Calculated properties

Crystal & Symmetry & System & Theory & Remark & Mean atomic volume [Å^3/atom] & observed \\
\hline
LiNbS$_3$ & R3c & -1.5% biaxial strain in the (0001) plane & GGA-PBE & - & 19 & - \\
W$_3$N$_8$ & Cmmm & +0.5% biaxial strain in the (100) plane & rev-vdW-DF2 & - & 12 & - \\
rock-salt silver bromide & Fm$\bar{3}$m & started as P21/m & r2SCAN+D3(BJ)+SOC & - & 24 & volume = 24.07 Å³/atom (diffraction) \\
CaMg9Co2 & P6/mmm & -1.6% uniaxial strain along [1-100] & GGA-PBEsol & - & 22 & - \\
Ag$_5$PS$_4$Cl$_2$ & Amm2 & - & GGA-PBE & - & 22 & volume = 21.53 Å³/atom (diffraction) \\
Ti4TaGa4Al & C2/m & +1% uniaxial strain along [001] & SevenNet-l3i5 (machine-learned potential) & - & 16 & - \\
tin disulfide (SnS$_2$) & Pa$\bar{3}$ & - & PET-OMat-S (machine-learned potential) & - & 22 & - \\
RbKS$_3$ & Cmc2$_1$ & +3% uniaxial strain along [001] & LDA & - & 26 & - \\
CsCl-type AgZn & - & - & GGA-PBEsol & - & 15 & volume = 15.72 Å³/atom (diffraction) \\
CdSnO3 & R32 & - & GGA-PBEsol & - & 13 & - \\
W$_2$CuAl$_5$ & P4/mmm & -0.8% uniaxial strain along [100] & GGA-PBEsol & - & 14 & - \\
ordered PbS$_{0.75}$Se$_{0.25}$ & Cmmm & +1.5% biaxial strain in the (001) plane & GGA-PBE & - & 28 & - \\
Zn5HgS6 & P3m1 & - & LDA & - & 20 & - \\
molybdenum mononitride (MoN) & P6$_3$/mmc & +1.5% biaxial strain in the (0001) plane & GGA-PBE & - & 10 & unstrained MoN (P63mc): volume = 10.01 Å³/atom (diffraction) \\
Mn$_2$Ni$_4$InSb & R$\bar{3}$m & +0.5% biaxial strain in the (0001) plane & GGA-PBE & - & 14 & - \\
CaMoO$_3$ & Cmcm & -3% biaxial strain in the (001) plane & PET-OMat-S (machine-learned potential) & doubtful: it relaxed to a cell whose proportions differ from the given one's by over 8% & 12 & unstrained CaMoO3 (Pnma): volume = 11.84 Å³/atom (diffraction) \\
GeSi$_2$ & P3m1 & -1% uniaxial strain along [0001] & r²SCAN & - & 21 & - \\
TaWS$_3$Se & P3m1 & -2% biaxial strain in the (0001) plane & PBE+D3(BJ) & - & 18 & - \\
W$_4$Mo$_3$N$_7$ & P$\bar{6}$m2 & P-6m2 order with 21% unlike pairs & PET-OMat-S (machine-learned potential) & - & 10 & - \\
IrNi$_7$Si$_8$ & Cm & at 6 GPa & PW91 & - & 12 & - \\
ordered Ta$_{1.5}$Nb$_{1.5}$In & Pmm2 & - & GGA-PBEsol & - & 18 & - \\
In$_{10}$P$_8$SbAs & Pm & - & GFN1-xTB (tight binding) & - & 27 & - \\
Mn$_4$Ni$_4$P$_7$ & I4/mmm & - & GGA-PBE & - & 12 & - \\
TiVO4 & I-4m2 & at 8 GPa & GGA-PBEsol & - & 10 & - \\